First-principles data

formula  space group  system  theory  remark  result  observed
Sn2GaO  R3m  -  vdW-DF3-opt1  -  average volume per atom 20 Å³ per atom  -
zircon (ZrSiO4)  -  (110) biaxial strain, ε = +1%  r2SCAN-L  -  average volume per atom 11 Å³ per atom  unstrained ZrSiO4 (I41/amd): volume = 10.97 Å³/atom (diffraction)
TiCoNiAl  Pmmm  -  HSE06  doubtful: it includes the strain energy of another functional's geometry  heat of formation -0.4 eV/atom  -
Ga4PAs2Sb  P-4m2  -  WC  doubtful: the gap is so narrow that the bands may be inverted  hole effective mass (harmonic mean over directions) 0.058 m0  -
HfPdCuSn2  I-4m2  -  HSE06  -  calculated Eg 0.0 eV  -
Ge4TeSeS4  P1  -  PBEsol  -  heat of formation -0.2 eV/atom  -
K4HClBr2  P2/m  -  TM  doubtful: it includes the strain energy of another functional's geometry  heat of formation -1.5 eV/atom  -
Sr2Au2CoO2S2  I4/mmm  -  HSE06  doubtful  average volume per atom 17 Å³ per atom  -
Sn2ZnO3  P2_1/m  -  optB86b-vdW  doubtful: it includes the strain energy of another functional's geometry  heat of formation -1.3 eV/atom  -
cubic Laves phase TiCo2  -  (110) biaxial strain, ε = +3%  HSE12  without LO-TO splitting  highest phonon wavenumber at q = 0 (without LO–TO splitting) 377 cm-1  -
La3BiSe3  C2/m  -  HSE06  -  calculated direct gap Eg,dir 1.486 eV  -
Gd2Si2O7  C2/m  -  r2SCAN+SOC  -  net spin moment 1.3 μ_B/atom  -
HfTiGe2  R-3m  -  TPSS  -  average volume per atom 18 Å³ per atom  -
MnFe2Pt3  P2/m  fixed MnFe2Ni3 cell  PBEsol  doubtful  lowest optical-branch frequency at the BZ center (negative for an imaginary mode) 107.3 cm-1  -
Sc2InBN4  Pm  -  r2SCAN  -  average volume per atom 12 Å³ per atom  -
In4AlGaP2As4  Cm  (001) biaxial strain, ε = -0.75%  r2SCAN  -  average volume per atom 25 Å³ per atom  -
Y4Au3Cd  P4/mmm  -  r2SCAN  -  volumetric mass density 9.235 g/cm³; mean nearest-neighbor separation 3.098 Å; a 3.615 Å; unit cell dimension c 14.57 Å; average Cd-site bond length (8 nearest neighbors) 3.242 Å  -
HfAuMg2  F-43m  -  LDA  -  lowest optical-branch frequency at the BZ center (negative for an imaginary mode) 92.94 cm-1  -
Si7Ge9  P3m1  uniaxial strain ε = +2.4% along [0001]  WC  -  average volume per atom 22 Å³ per atom  -
Ti2MoAl  P4_2/mmc  -  LDA  -  D(E) averaged from about 0.2 eV below to about 0.2 eV above EF 1.370 states/eV per atom  -
PtNi2Co3  P4/mmm  -  PBEsol  -  average volume per atom 11 Å³ per atom  -
TaNbZn2  P4/mmm  -  HSE06  doubtful: it includes the strain energy of another functional's geometry  heat of formation -0.1 eV/atom  -
SrHg2O3  Immm  -  r2SCAN  -  heat of formation -1.1 eV/atom  -
lead sesquioxide  P2_1/c  +3% axial strain along [100] at fixed cross-section  r2SCAN  without LO-TO splitting  highest phonon wavenumber at q = 0 (without LO–TO splitting) 553 cm-1  -
Sc3InN4  Pmmm  (010) biaxial strain, ε = -2.4%  revTPSS  -  calculated Eg 0.7 eV  -
BaAg4Sb2  R-3m  -  HSE06  -  calculated Eg 0.0 eV  -
CsS  P-6m2  -  HSE06  -  calculated Eg 2.5 eV  -
TiTaCoAl5  P4/mmm  -  PBEsol  not the ground state  elastic tensor component C13 76.35 GPa; elastic tensor component C33 204.4 GPa; elastic tensor component C44 87.36 GPa; highest spin moment of any atom 1.286 μ_B; Poisson's ratio (Voigt–Reuss–Hill average) 0.245; speed of sound (longitudinal, polycrystalline) 6.246 km s⁻¹  -
RbLuS2  P63/mmc  -  SCAN  -  average volume per atom 26 Å³ per atom  RbLuS2 (R-3m): volume = 26.25 Å³/atom (293 K, diffraction)
AlCoRhNi  Pmmm  -  PBEsol  -  lowest optical-branch frequency at the BZ center (negative for an imaginary mode) 152.1 cm-1  -
Ni3Ga2Zn  P-3m1  -  SevenNet-0 (machine-learned potential)  -  lowest optical-branch frequency at the BZ center (negative for an imaginary mode) 84.16 cm-1  -
BaSrSeTe  R3m  -  HSE06  -  calculated Eg 2.5 eV  -